[DFT (PBEsol)] hexagonal Pd4SiGe (P-6m2), keeping the Co4SiGe lattice: near-Fermi-level density of states (DOS, window half-width ≈ 0.2 eV) = 0.314 states/eV per atom
[rigid-ion Morse (force field)] tetragonal barium zirconium tin oxide Ba4Zr3SnO12 (P4/mmm), -2% biaxial strain parallel to (001): E_strain = 15.52 meV atom⁻¹, direction-averaged in-plane stress σip (positive for tension) = -8.949 GPa
[DFT (PBEsol)] Mg2Cd3Zn3O8 (P3m1), -1.2% uniaxial strain along [0001]: E_strain = 0.692 meV atom⁻¹, applied uniaxial stress (σ > 0 for tension) = -1.283 GPa
[DFT (PBE)] HfSnO4 (Cmmm) (remark: doubtful; without LO-TO splitting): maximum zone-center phonon frequency (no LO-TO splitting) = 741 cm^-1
[DFT (PBE)] ZnGeCl6, freestanding sheet (remark: without LO-TO splitting): maximum zone-center phonon frequency (no LO-TO splitting) = 332 cm^-1
[PBEsol+D3(BJ)] orthorhombic Ga3InP3Sb (Pmm2), under uniaxial strain of +2.4% in the [100] direction, other dimensions fixed: near-Fermi-level density of states (DOS, window half-width ≈ 0.2 eV) = 0.015 states/eV per atom
[PET-MAD-S 1.6 (machine-learned potential)] CuAu-type GaInP2: volume = 22.9 Å^3/atom
[r2SCAN meta-GGA] tetragonal titanium vanadium oxide Ti3VO8 (P-4m2), +3% uniaxial strain parallel to [001]: magnetic moment per atom = 0.08 μ_B/atom
[DFT-LDA] CuW3 (Fm-3m): DOS at EF = 1.140 states/eV per atom
[DFT (PBE)] orthorhombic Ga2SiO5 (Pnnm), -0.5% biaxial strain parallel to (010): longest O bond length in the first coordination shell = 1.907 angstrom, relative change in the (010) interplanar spacing = 0.417 %
[DFT-LDA] 4H-SiC (P63mc), +1.5% biaxial strain in the (0001) plane, other dimensions held: calculated bandgap energy = 2.17 eV; vs experiment: unstrained SiC (4H, P63mc): band gap 3.26 eV (300 K)
[DFT-LDA] orthorhombic TaOS (Pmn21): near-Fermi-level density of states (DOS, window half-width ≈ 0.2 eV) = 0.534 states/eV per atom
[r2SCAN meta-GGA] monoclinic titanium tantalum vanadium silicide TiTaVSi6 (P2), +1% uniaxial strain parallel to [010]: near-Fermi-level density of states (DOS, window half-width ≈ 0.2 eV) = 0.287 states/eV per atom, E_strain = 1.728 meV atom⁻¹, applied uniaxial stress (σ > 0 for tension) = 4.233 GPa
[DFT (PBE)] cubic Ca6N2SbAs (Fm-3m), -2.4% biaxial strain parallel to (110): ρ_calc = 3.575 g/cc, mean distance to the closest neighbouring atom = 2.566 angstrom, min. As–1NN distance = 3.329 angstrom, longest As bond length in the first coordination shell = 3.447 angstrom, relative change in the (110) interplanar spacing = 1.044 %
[WC] rock-salt InN (Fm-3m): near-Fermi-level density of states (DOS, window half-width ≈ 0.2 eV) = 0.047 states/eV per atom, Hill shear modulus = 106.3 GPa, Hill Young's modulus EH = 264.4 GPa, elastic modulus C11 = 287.5 GPa, elastic modulus C12 = 114.2 GPa, elastic modulus C44 = 121.9 GPa
[DFT (PBEsol)] SiSn (P-3m1): elastic modulus C33 = 117.3 GPa, elastic modulus C44 = 22.18 GPa
[DFT (PBEsol)] orthorhombic zirconium titanium oxide ZrTi2O6 (C222): ρ_calc = 2.441 g/cc, mean distance to the closest neighbouring atom = 1.824 angstrom, a = 5.777 angstrom, unit-cell parameter b = 10.34 angstrom, unit-cell parameter c = 6.449 angstrom, Ti-site bond length averaged over the 4 nearest neighbours = 1.809 angstrom; vs experiment: ZrTi2O6 (srilankite, Pbcn): density 4.77 g/cm³
[DFT (PBEsol)] trigonal yttrium oxyselenide (Y2O2Se) (P-3m1), +1% uniaxial strain parallel to [0001]: calculated minimum direct band gap = 2.294 eV
[HSEsol] w-BN (P63mc): calculated minimum direct band gap = 9.826 eV; vs experiment: BN (hexagonal (h-BN), P63/mmc): smallest direct gap 6.45 eV (film, doped, 300 K, photocurrent excitation spectroscopy)
[PBE+D3(BJ)] NbWS4 (P-6m2), +0.5% biaxial strain in the (0001) plane: volume = 18.2 Å^3/atom
[DFT (PBE)] orthorhombic cadmium metastannate: relative energy E_rel (reference: C2/m structure) = -54.38 meV atom⁻¹
[DFT (PBEsol)] nickeline (nickel arsenide) (P63/mmc), -3% biaxial strain parallel to (0001): a = 3.493 angstrom, unit-cell parameter c = 5.112 angstrom, ρ_calc = 8.217 g/cc, mean distance to the closest neighbouring atom = 2.387 angstrom, min. As–1NN distance = 2.387 angstrom, longest As bond length in the first coordination shell = 2.387 angstrom; vs experiment: unstrained NiAs (NiAs type, P63/mmc): a = 3.61, c = 5.03 Å; unstrained NiAs (nickeline, P63/mmc): density 7.78 g/cm³ (from specific gravity)
[DFT (PBEsol)] trigonal indium gallium aluminum phosphide InGaAlP3 (P3m1): incompressibility = 78 GPa
[GFN1-xTB (tight binding)] cubic Si7C (P-43m), [110]–[001] shear strain: +1.8%: near-Fermi-level density of states (DOS, window half-width ≈ 0.2 eV) = 0.146 states/eV per atom, E_strain = 1.276 meV atom⁻¹, σ_shear = 1.181 GPa